DFT results

Crystal, Space group, Theory, Result, lab value
H3PO4, P21/c, r2SCAN+D3, volume 10 A^3/atom, "volume = 9.12 Å³/atom (295 K, diffraction)"
CaC2-type lutetium dicarbide, -, PBEsol, formation energy per atom -0.2 eV per atom, formation enthalpy = -117 kJ/mol (298 K)